We ran DFT (PBEsol) on delafossite copper aluminum oxide (No. 166) (uniaxial strain ε = +1.5% along [112̄0]) (remark: without LO-TO splitting) and found that its highest zone-center phonon is 750 cm-1. Measurements on unstrained CuAlO2 (delafossite 3R, R-3m) find a highest zone-centre phonon of 773 cm⁻¹ (powder, 300 K, Raman spectroscopy).